Simulation summary

Calculations on Na2H6SeSO10 (space group P1) with MACE-MPA-0 (machine-learned potential) yield an average volume per atom of 12.0 Å3/atom.
With DFT-PBE, we obtain for CuO (101) (space group P4$_{2}$/mmc) (7.6 Å thick film) an E$_{surf}$ of 0.81 J/m^2.
Calculations on the neutral Sc vacancy (VSc) in wolframite-type ScTaO$_{4}$ (space group P2/c) (relative to the pure elements, supercell of 24 atoms) with r2SCAN+D3(BJ)-ATM (remark: doubtful: it includes the strain energy of another functional's geometry) yield an E$_{form}$ of 15.66 eV.
With LAK, we obtain for Ta$_{3}$Zr$_{2}$NbSn$_{2}$ (space group Pm) an average DOS within approximately ±0.4 eV of the Fermi level of 1.039 states/eV per atom.
With DFT (r2SCAN), we obtain for YAlN$_{2}$ (11$\bar{2}$0) (space group P3m1) (6.9 Å thick film) an ionization energy of 3.64 eV.
With DFT-PBE, we obtain for LiAlNi4Se8 (space group I-4m2) an average DOS within approximately ±0.4 eV of the Fermi level of 0.617 states/eV per atom.
Calculations on MgZnSe$_{2}$ (11$\bar{2}$0) (space group P3m1) (10.4 Å thick film) with PET-MAD-S 1.6 (machine-learned potential) yield an E$_{surf}$ of 0.44 J/m^2.
Calculations on Heusler Co$_{2}$FeGe (110) (space group Fm$\bar{3}$m) (4.0 Å thick film) with DFT (LDA) yield a magnetic moment per atom of 1.23 μB per atom.
With r2SCAN+D3(BJ), we obtain for Sb2Se2Te (space group R3m) (under -1% of biaxial strain in the (0001) plane) a theoretical largest spacing between adjacent energy levels near the Fermi level of 0.342 eV and a theoretical occupied-unoccupied gap of 0.342 eV.
With DFT (LDA), we obtain for Tl at the Hg position (TlHg) in MgHgS$_{2}$ (space group R3m) (+1.5% (0001) biaxial strain ({111} of the parent cubic lattice), 1 out of 7 replaced) (remark: doubtful: it includes the strain energy of another functional's geometry) a ΔE$_{sub}$ of 0.58 eV.
In experiments on GaP (P63mc), the band gap is 2.19 eV (nanostructure, film, 10 K, photoluminescence excitation). With PBE0@PBE, we obtain for 2H-GaP (10$\bar{1}$0) (10.1 Å thick film) a theoretical E$_{gap}$ of 2.86 eV.
With PBE+D3, we obtain for a 2D form of Bi$_{2}$Sb$_{2}$STe$_{5}$ (space group Pm) (2 ML) a theoretical E$_{gap}$ of 0.47 eV.